Crystal  Space group  Case  observed  Method  Remark  Result
TaGa  P4/mmm  -  -  PBE  -  formation energy from the elements -0.10 eV/atom
C (carbon)  R-3m  -1% biaxial strain parallel to (0001)  -  LDA  -  strain energy Es 7.323 meV atom⁻¹; average in-plane normal stress (+ tensile, − compressive) -13.32 GPa
CuAlO2 (copper aluminum dioxide)  P4/mmm  -  CuAlO2 (R-3m): volume 10.04 Å³/atom (diffraction)  LDA  -  volume per atom 10.0 A^3/atom
Cs4MgNi3F12  R-3m  -  -  r2SCAN  -  net magnetic moment μ 0.30 Bohr magnetons per atom
In2Ga4Se3S3  -  two-dimensional structure, +3% uniaxial strain along the shortest lattice vector  -  HSE06@PBE  doubtful  electron affinity 3.88 eV
BaPt5  P6/mmm  -1.5% biaxial strain parallel to (0001)  -  r2SCAN  doubtful  strain energy Es 6.811 meV atom⁻¹
ilmenite CdSnO3  R-3  +0.8% uniaxial strain along [0001]  unstrained CdSnO3 (ilmenite, R-3): band gap 3.07 eV  PBEsol  -  calculated band gap Eg 1.04 eV
Ru4IrNi3  Fmm2  -2% biaxial strain in the (010) plane  -  PBEsol  -  volume per atom 12.2 A^3/atom
Cd3Al2Pb3C2  P-6m2  under 3 GPa  -  r²SCAN+D3(BJ)  -  D(E) averaged from about 0.2 eV below to about 0.2 eV above EF 0.413 states/eV per atom
Zr2HfO6  P-3m1  at 7.5 GPa  -  AM05  -  hole eff. mass (directional harmonic avg.) 0.704 mₑ
Ta3N5 (tritantalum pentanitride)  Imm2  -1.5% biaxial strain parallel to (001)  -  r2SCAN  -  hole eff. mass (directional harmonic avg.) 0.514 mₑ; strain energy Es 9.916 meV atom⁻¹; average in-plane normal stress (+ tensile, − compressive) -9.047 GPa
TiSSe  P3m1  -  -  PBE  doubtful: it includes the strain energy of another functional's geometry  formation energy from the elements -1.19 eV/atom
GaScAlInN4  Cm  -  -  RPBE  doubtful  conduction-band effective mass 0.21 mₑ
MgTiCo6C2  P4/mmm  -2% uniaxial strain along [100]  -  r2SCAN  -  volume per atom 10.3 A^3/atom
ZrSSe  -  sheet  -  r2SCAN  -  formation energy from the elements -1.68 eV/atom
MnSe (manganese monoselenide)  P6_3/mmc  -  -  LDA  not the ground state  D(E) averaged from about 0.2 eV below to about 0.2 eV above EF 1.031 states/eV per atom; mean magnitude of the group velocity on the Fermi surface 2.626 10⁵ m/s; degree of spin polarisation around EF -40.59 %; highest spin moment of any atom 2.699 μ_B
Ca2ZrTiO6  Pmm2  -  -  PBEsol+U  doubtful: it relaxed to a cell whose proportions differ from the given one's by over 8%  conduction-band effective mass 0.80 mₑ
HfSnO4  Cm  -  -  SevenNet-0+D3(BJ) (machine-learned potential)  -  volume per atom 14.5 A^3/atom
1T-chromium ditelluride  -  -  -  LDA  -  D(E) averaged from about 0.2 eV below to about 0.2 eV above EF 0.494 states/eV per atom; mean magnitude of the group velocity on the Fermi surface 5.124 10⁵ m/s; degree of spin polarisation around EF 57.44 %; highest spin moment of any atom 2.327 μ_B
TiVMoN3  P3m1  at 6 GPa  -  PBEsol  -  volume strain εV -1.716 %
La2CoHfO6  P4/mmm  -  -  RPBE  -  D(E) averaged from about 0.2 eV below to about 0.2 eV above EF 0.193 states/eV per atom; degree of spin polarisation around EF -19.40 %
β-plumbous fluoride  -  +2.4% biaxial strain parallel to (001)  -  vdW-DF  -  conduction-band effective mass 0.68 mₑ
PbHgSe2  R3m  -  -  LDA  doubtful  conduction-band effective mass 0.29 mₑ
H2InCrO4  Pm  -  -  PBE  -  formation energy from the elements -1.48 eV/atom
CaMg2Sb2  P-3m1  -  -  HSE06@PBE  -  calculated minimum direct energy gap 1.988 eV
W2TeO9  Cmmm  -  -  LDA  -  hole eff. mass (directional harmonic avg.) 1.681 mₑ
TiTaC2  P4/mmm  -  -  r2SCAN  -  volume per atom 10.7 A^3/atom
wurtzite cadmium monosulfide  -  -  band gap 2.42 eV (hexagonal)  r2SCAN  -  calculated minimum direct energy gap 1.619 eV
Ta2VC3  Immm  (001) biaxial strain, ε∥ = +2.4%, ε⊥ = 0  -  r2SCAN  -  mean NN distance 2.202 angstrom; minimum first-shell coordination distance d_min of V 2.197 angstrom; maximum distance from V to its first-shell neighbors 2.246 angstrom
antifluorite dilithium sulfide  -  -  volume 15.62 Å³/atom (diffraction)  WC  -  volume per atom 15.6 A^3/atom
Y4AgHg2In  R-3m  -  -  r2SCAN  -  volume per atom 25.4 A^3/atom
Ta2O5 (ditantalum pentoxide)  Cm  [001]–[010] shear strain: +0.75%  -  LDA  -  mean NN distance 1.932 angstrom; minimum first-shell coordination distance d_min of Ta 1.856 angstrom; maximum distance from Ta to its first-shell neighbors 2.255 angstrom